Calculated properties

LC-ωPBE predicts that germanium selenide (space group Cm) has a calculated maximum bandgap in the neighbourhood of the Fermi energy of 5.208 eV and a calculated E$_{LUMO}$ − E$_{HOMO}$ of 5.208 eV. Experimentally, GeSe (Pnma) has a band gap of 1.0 eV (single crystal, optical absorption).
DFT-HSE06 predicts that a $\mathrm{Ge_{Al}}$ center (site 3 of 3) in Ga$_4$Al$_3$P$_4$As$_3$ (space group Cm) (1 in 9) has a calculated maximum bandgap in the neighbourhood of the Fermi energy of 1.929 eV and a calculated E$_{LUMO}$ − E$_{HOMO}$ of 0.000 eV.
DFT-HSE06 gives ordered InP$_{0.75}$As$_{0.25}$ (space group I2$_1$2$_1$2$_1$) a calculated maximum bandgap in the neighbourhood of the Fermi energy of 1.090 eV and a calculated E$_{LUMO}$ − E$_{HOMO}$ of 1.090 eV.
r²SCAN+rVV10 gives Y4Zn2Ge2AsN7 (space group Pm) (far pair) a calculated maximum bandgap in the neighbourhood of the Fermi energy of 1.529 eV and a calculated E$_{LUMO}$ − E$_{HOMO}$ of 1.529 eV.